Computed values

DFT (PBE) gives CoPt$_2$Si$_6$ (I4/mmm, No. 139) (+2.25% shear strain between [100] and [001]) a DOS near E$_F$ (about ±0.2 eV) of 0.170 states/eV per atom, an E(ε) − E(0) of 1.172 meV per atom and a shear stress τ of 1.129 GPa. DFT (PBEsol) predicts that MnN (Fm-3m) has a DOS near E$_F$ (about ±0.2 eV) of 0.608 states/eV per atom, an avg. Fermi velocity v$_F$ of 5.205 10⁵ m/s and a max. atomic spin moment m$_s$ of 2.583 Bohr magnetons. Experimentally, MnN (θ, tetragonally distorted rocksalt, I4/mmm) has an ordered moment of 3.3 μB (for Mn, 298 K, neutron powder diffraction). DFT (PBE) predicts that ZrGa$_3$ (I4/mmm, No. 139) (on the lattice of TaGa3) has a DOS near E$_F$ (about ±0.2 eV) of 0.282 states/eV per atom and an avg. Fermi velocity v$_F$ of 7.085 10⁵ m/s. DFT (PBEsol) predicts that Y$_2$Ti$_2$O$_3$S$_3$ (P$\bar{4}$m2, No. 115) has a DOS near E$_F$ (about ±0.2 eV) of 0.555 states/eV per atom, a spin polarization ratio near the Fermi energy of -9.78 % and a max. atomic spin moment m$_s$ of 0.141 Bohr magnetons. BLYP gives SrCr$_2$As$_2$ (I4/mmm, No. 139) a DOS near E$_F$ (about ±0.2 eV) of 0.703 states/eV per atom and a max. atomic spin moment m$_s$ of 2.462 Bohr magnetons. In the lab, SrCr2As2 (I4/mmm) shows an ordered moment of 1.9 μB (polycrystal, for Cr, 12 K, neutron powder diffraction). DFT (PBE) predicts that TaTiSiGe (Pmm2, No. 25) has a DOS near E$_F$ (about ±0.2 eV) of 0.490 states/eV per atom. SCAN predicts that ZrTi2TaSi4 (Pmmm) (at 16 GPa) has a DOS near E$_F$ (about ±0.2 eV) of 0.423 states/eV per atom. r²SCAN+rVV10 predicts that KAlRu$_2$O$_6$ (Imm2, No. 44) (+1% biaxial strain in the (001) plane, other dimensions held) (remark: doubtful: the average over energy may be far from the value at the Fermi level itself, and can even change the other way) has a DOS near E$_F$ (about ±0.2 eV) of 0.593 states/eV per atom.